ScGaIn4N6 (#143)
functional: GFN1-xTB (tight binding)
remark: without LO-TO splitting
highest zone-center phonon: 550 cm-1

ZnCu2Re (#123)
functional: MACE-MPA-0 (machine-learned potential)
volume: 13.1 Å³/atom

V3SnO8 (P2)
functional: PBEsol+SOC
density of states within about 0.4 eV of the Fermi level: 0.444 states/eV per atom
largest spin moment on one atom: 1.111 μB
largest orbital moment on one atom, in size: 0.021 μB

HfTaMoS6 (R3)
functional: rVV10
formation energy: -1.14 eV/atom

GaSe2 (P1), +1.6% uniaxial strain along [100]
functional: SCAN
electron effective mass: 0.24 m_e

Al2Ag5 (#139)
functional: r²SCAN
formation energy: -0.03 eV/atom

Sn2InAu2Ag (#115)
functional: PBEsol
remark: without LO-TO splitting
highest zone-center phonon: 153 cm-1

Cu2BaS4 (#88)
functional: HSE06
theoretical band gap: 0.00 eV

Ag (#139)
functional: PBEsol
density of states within about 0.2 eV of the Fermi level: 0.276 states/eV per atom
mean Fermi velocity: 13.89 10⁵ m/s

ZrLuN2 (#123)
functional: LDA
density of states within about 0.2 eV of the Fermi level: 0.213 states/eV per atom
mean Fermi velocity: 9.297 10⁵ m/s

AgInCa2Te4 (#10)
functional: PET-MAD-S 1.6 (machine-learned potential)
bulk modulus: 42 GPa

C4H20Cl6Ir2O6 (#2), +3% strain applied along the [100] axis
functional: rVV10
remark: doubtful
electron effective mass: 3.61 m_e

MgBaNH (#186)
functional: HSE06+BSE
median energy of the optical transitions: 4.714 eV

GeBi2Te4 (R-3m), +2% biaxial strain in the (10-10) plane
functional: DSH
theoretical band gap: 0.97 eV
experimental value: unstrained GeBi2Te4 (R-3m): band gap 0.2 eV

Mo4TaSe10 (#1)
functional: r2SCAN+D3(BJ)
lattice constant a: 5.791 Å
lattice constant b: 6.656 Å
lattice constant c: 8.847 Å
density: 7.293 g/cm³
mean distance to the nearest neighbour: 2.529 Å
shortest distance from Ta to its first shell of neighbours: 2.556 Å

VNb2N3 (#8), -1.2% strain applied along the [100] axis
functional: r²SCAN
lattice constant a: 11.86 Å
lattice constant b: 2.922 Å
lattice constant c: 7.429 Å
density: 7.769 g/cm³
mean distance to the nearest neighbour: 2.121 Å
shortest distance from N to its first shell of neighbours: 2.078 Å